## TiSnO4 (space group I-4m2), (100) surface, 3.8 Å film
LDA results
computed E_gap: 2.9 eV

## Al1 Hf2 O2 Rb1 S4 (space group Cmmm, orthorhombic)
PBE results
formation enthalpy: -1.8 eV per atom

## MgCdSe2 (space group I-42d), neutral Mg-on-Cd antisite, 32-atom cell
r²SCAN0 results
computed maximum gap around the Fermi energy: 3.649 eV
computed energy gap between occupied and unoccupied states: 3.649 eV

## alpha-PtO2 (space group P-3m1), sheet, 2 layers
r²SCAN+D3(BJ) results
average nearest-neighbor distance: 2.034 Å
thickness excluding van der Waals radii: 6.036 Å
average interlayer spacing: 4.151 Å

## CuGaI₄ (copper gallium iodide) (space group C2/m, monoclinic), Si dopant on a Ga site, doped with 16.7% silicon
PBE+D3(BJ) results
lattice parameter a: 13.53 Å
unit-cell edge length b: 3.964 Å
c lattice constant: 6.963 Å
⟨d⟩ from the doped site to its 6 NNs: 2.874 Å
relative change in volume per atom: 0.089 %

## Ge3 Ni2 Pt2 Si1 (space group Pm, monoclinic), neutral Ge antisite on the Ni site (next to 4 Ge, 4 Pt and 2 Si), supercell size: 32 atoms, reference: pure elements
PBEsol results
formation enthalpy: 2.4 eV

## t-HfO₂ (100), 5.4-Å-thick slab
HSE03 results
computed lowest direct band-gap energy E_dir: 3.689 eV
measured: bulk HfO2 (phase not stated): smallest direct gap 5.9 eV

## 1T-HfS2 (space group P-3m1), Sc substituting for Hf, under +3% of biaxial strain in the (0001) plane, 1 in 9
MACE-MPA-0+D3(BJ) (machine-learned potential) results
energy of substitution: 0.0 eV

## PtNiSi₂ (platinum nickel silicide) (space group Pmc2₁, orthorhombic)
PBE results
DOS within ~0.4 eV of EF: 0.266 states/eV per atom

## K2NiF4-type Sr₂CrO₄ (001), 6.4-Å-thick slab
PBEsol results
work function Φ: 2.6 eV

## 1T-SnSe₂
LAK results
computed E_gap: 0.9 eV
measured: band gap 1.0 eV (1T layered hexagonal (trigonal), optical absorption)

## D022 ZrAl₃, neutral Al antisite on the Zr site, 36-atom simulation cell, Al-rich chemical potentials
r²SCAN+rVV10 results
remark: doubtful: it includes the strain energy of another functional's geometry
formation enthalpy: 0.9 eV